Simulation summary

[OFR2] TaPt2 intermetallic in Cmcm, -0.75% axial strain in the [100] direction: volume = 15.9 Å³ per atom [experiment: unstrained TaPt2 (Cmcm): volume 15.90 Å³/atom (diffraction)]
[rigid-ion Morse (force field)] CaMnSi2O6 in R-3, -1% uniaxial strain along [11-20]: energy relative to the unstrained cell = 0.504 meV/atom, uniaxial stress, positive in tension = -1.288 GPa
[r2SCAN+rVV10] In5NAs4 in Imm2: energy of formation = -0.23 eV per atom
[HSE06] Ge6Se2Te3S in C2: calculated band gap = 0.41 eV